Simulation summary

| Crystal | Space group | Theory | Volume [Å³ per atom] | measured |
|---|---|---|---|---|
| BaIn2P2 | R-3m | PET-OMat-S+D3(BJ) (machine-learned potential) | 28 | BaIn2P2 (P21/m): volume 26.92 Å³/atom (90 K, diffraction) |